Within PET-MAD-S 1.6 (machine-learned potential), Ag3Au4In2 (C2/m, No. 12) is found to have a bulk modulus of 84 GPa. AlGaN2 (Cm, No. 8) was studied in rev-vdW-DF2 (remark: doubtful: it includes the strain energy of another functional's geometry), where its formation energy equals -1.1 eV/atom. Within r²SCAN+rVV10, a sheet of MnC2O6 (R-3) (1 layer) (remark: doubtful) is found to have a mean electron effective mass of 5.95 m_e. Within DFT (PBEsol), Ge2TaV2 (P4/mbm, No. 127) is found to have a density of states within about 0.4 eV of the Fermi level of 0.815 states/eV per atom. A neutral Mg vacancy (VMg) in CMgNiRh2 (P4/mmm, No. 123) (pure-element reservoirs, 30-atom supercell) was studied in DFT (PBEsol), where its formation energy equals 3.5 eV. The (110) surface of Ca2Ni3O8 (C2/m) (5.0 Å film) was studied in BEEF-vdW, where its electron affinity equals 5.1 eV. Within DFT (PBEsol), a neutral Cu-on-U antisite defect (CuU) in Cu2Si2U (P4/nmm, No. 129) (30 atoms per supercell) is found to have a mean outward shift of the defect site's first shell of neighbours of 0.003 Å and a largest shift of a host atom of 0.112 Å. Ru substituting for Mo in Mo2GaC MAX phase (P63/mmc) (1 in 16) was studied in r²SCAN-L (remark: doubtful: it includes the strain energy of another functional's geometry), where its substitution energy equals 0.7 eV. Ag2Al9FeTi4 (Cm, No. 8) (dopants on mutually distant sites) was studied in WC, where its density of states within about 0.4 eV of the Fermi level equals 0.539 states/eV per atom, its spin polarisation near the Fermi level equals -11.71 %, its net spin moment of the cell equals 3.942 μB and its largest spin moment on one atom equals 2.221 μB. BIr6Y2 (Fm-3m, No. 225) was studied in HSE06 hybrid DFT, where its bulk modulus equals 248 GPa. The (100) surface of Ta7Nb (I4/mmm) (7.0 Å film) was studied in DFT-LDA (remark: doubtful), where its density of states within about 0.2 eV of the Fermi level equals 1.240 states/eV per atom. A neutral P vacancy (site 1 of 2) in Y4P3Se (I4/mmm) (32-atom cell, from the pure elements) was studied in DFT-LDA (remark: doubtful: it includes the strain energy of another functional's geometry), where its formation energy equals 4.1 eV. the BaRh2Zn (11-20) surface (R3m, No. 160) (film thickness 10.9 Å) was studied in HSE06 hybrid DFT, where its density of states within about 0.2 eV of the Fermi level equals 0.494 states/eV per atom. In the lab, Mo2C (phase not stated) shows a work function of 4.74 eV. Within DFT (PBEsol), the (001) facet of dimolybdenum carbide (Mo2C) (Pnnm, No. 58) (film thickness 10.5 Å) is found to have a work function of 4.4 eV. A Zn substitutional on Pt (ZnPt) in Al2CuPtRu2 (P4/mmm, No. 123) (substituted fraction x = 1/4) was studied in r2SCAN meta-GGA, where its density of states within about 0.4 eV of the Fermi level equals 0.743 states/eV per atom. Within MS1, a neutral Y vacancy (VY) (next to 1 As, 2 P and 3 Se) in AsPSe2Y4 (P2/m, No. 10) (32 atoms per supercell) is found to have a density of states within about 0.4 eV of the Fermi level of 0.267 states/eV per atom. A 2D form of HfS8TaV2 (P2/m, No. 10) (2 monolayers) was studied in DFT-LDA, where its work function equals 5.9 eV. Within PET-OMAD-S (machine-learned potential), a neutral interstitial H atom (H_{i}) in As3GeTe3Y8 (R-3m, No. 166) (pure-element reservoirs, 30-atom supercell) is found to have a formation energy of -0.8 eV. A (100) film of Mg2LaZn2 (about 9 Å thick (on the ordered crystal's own axes)) was studied in DFT (PBEsol), where its lattice constant a equals 4.314 Å, its lattice constant b equals 11.99 Å, its mean distance to the nearest neighbour equals 2.717 Å and its height between the outermost atoms equals 6.435 Å. Ag2SSe4Sr2Zr (Cm, No. 8) was studied in SevenNet-0+D3(BJ) (machine-learned potential), where its shear modulus (Hill average) equals 18.92 GPa, its Young's modulus (Hill average) equals 50.91 GPa, its highest zone-centre vibration of the computed cell equals 257.0 cm⁻¹, its energy of mixing from Sr2Ag2ZrS5 and Sr2Ag2ZrSe5 in the C2/m structure equals -0.911 meV/atom, its Poisson's ratio (Hill average) equals 0.345 and its longitudinal speed of sound in a polycrystal equals 3.744 km/s. Within DFT-LDA, the Ga4InP2Sb3 (11-20) surface (R3m, No. 160) (film thickness 8.4 Å) is found to have a calculated smallest direct gap of 0.961 eV. Al substituting for Mo in MoAs2 (C2/m) (1 in 12) was studied in HSE06 hybrid DFT, where its substitution energy equals 1.7 eV. the Al2InP2Sb (010) surface (Imm2, No. 44) (film thickness 12.4 Å) was studied in PBEsol+D3(BJ), where its electron affinity equals 4.2 eV. In the lab, LaNbO4 (C2/c) shows an optical gap of 4.35 eV (from a fit that allows for excitons, at an unstated temperature, by diffuse reflectance, on a powder). Within r2SCAN meta-GGA, a Ga substitutional on Nb (GaNb) in fergusonite lanthanum niobate (C2/c, No. 15) (substituted fraction x = 1/4) is found to have a calculated widest gap near the Fermi level of 3.514 eV and a calculated gap between filled and empty levels of 0.603 eV. Within TASK, the FrNa2S4Sb (100) surface (I-42m, No. 121) (film thickness 11.0 Å) is found to have a calculated smallest direct gap of 3.124 eV. Within MS-B86bl, LaPd2SbP (P4/nmm) (remark: doubtful: it includes the strain energy of another functional's geometry) is found to have a formation energy of -1.0 eV/atom. BaMnP (P4/nmm, No. 129) was studied in PBEsol+DMFT, where its calculated band gap equals 0.0 eV. Within r2SCAN meta-GGA, Co substituting for Ge in Fe3Ge (Fm-3m) (1 in 8) is found to have a substitution energy of -0.5 eV. Measurements on undoped Ga0.25Al0.75As (alloy, F-43m) find a band gap of 2.0 eV (300 K, indirect, Schottky barrier photoresponse). Within HSE06 hybrid DFT, a Ge substitutional on Ga (GeGa) (site 1 of 2) in Al3As4Ga (Cm, No. 8) (substituted fraction x = 1/4) (remark: doubtful) is found to have a calculated widest gap near the Fermi level of 1.038 eV, a net spin moment of the cell of 0.000 μB and a largest spin moment on one atom of 0.000 μB. FePt5Zn4 (P4/mmm, No. 123) was studied in r²SCAN+rVV10, where its volume equals 14 Å³/atom. Within WC, a (11-20) film of CdInPSe (about 8 Å thick (on the ordered crystal's own axes), with Sb for the outermost P) is found to have a calculated smallest direct gap of 1.278 eV. Si10Ta2W3 (C2/m, No. 12) was studied in mTASK, where its density of states within about 0.4 eV of the Fermi level equals 0.204 states/eV per atom.